DFT results

In3GaAlAs5 (indium gallium aluminum arsenide) (R3m, No. 160); DFT (LDA); mean atomic volume 25.4 Å³ per atom
MgZnPb2Br8 (magnesium zinc lead bromide) (C2/m, No. 12); PET-MAD-S 1.6+D3(BJ) (machine-learned potential); mean atomic volume 30.4 Å³ per atom
wurtzite zinc telluride (P6_3mc, No. 186); DFT (PBEsol); mean atomic volume 27.9 Å³ per atom [experimental value: volume = 27.59 Å³/atom (diffraction)]
IrSiSe (P2_1/c, No. 14); r²SCAN+rVV10; mean atomic volume 17.2 Å³ per atom
calcite calcium carbonate, at 5 GPa; DFT (PBEsol); mean atomic volume 11.5 Å³ per atom [experimental value: CaCO3 (R-3c) at ambient pressure: volume = 12.27 Å³/atom (diffraction)]
Sn3Ge2SiN8 (R3m); optPBE-vdW; mean atomic volume 11.7 Å³ per atom
Li-Nb-Rh-Ga compound LiNbRhGa (F-43m, No. 216); PET-MAD-S 1.6+D3(BJ) (machine-learned potential); mean atomic volume 14.0 Å³ per atom
Au3Cu5 (Cmmm), at 9 GPa; DFT (PBEsol); mean atomic volume 12.9 Å³ per atom
HSbS2 (C2/m, No. 12); PBEsol+D3(BJ); mean atomic volume 18.7 Å³ per atom
La2Sc2Si2N (I4/mmm); DFT (PBEsol); mean atomic volume 21.2 Å³ per atom
Na3TeF (Pm-3m, No. 221); DFT (LDA); mean atomic volume 19.1 Å³ per atom
PtPdNi2Si2 (platinum palladium nickel silicide) (P4mm, No. 99), +1.6% [001] uniaxial strain; LAK; mean atomic volume 13.1 Å³ per atom
Hf6C2O (P-31m); DFT (PBEsol); mean atomic volume 15.5 Å³ per atom
InGaAl2N4 (P-42m), +2% biaxial strain in the (001) plane; vdW-DF; mean atomic volume 12.8 Å³ per atom
HgZnTe2 (mercury zinc telluride) (I-42d, No. 122), at 3 GPa; PET-OMAD-S (machine-learned potential); mean atomic volume 29.3 Å³ per atom
Mg-Cd-Sc-In compound Mg2CdSc6In3 (C2/m, No. 12), under biaxial strain of +2.4% in the (100) plane; DFT (PBEsol); mean atomic volume 22.0 Å³ per atom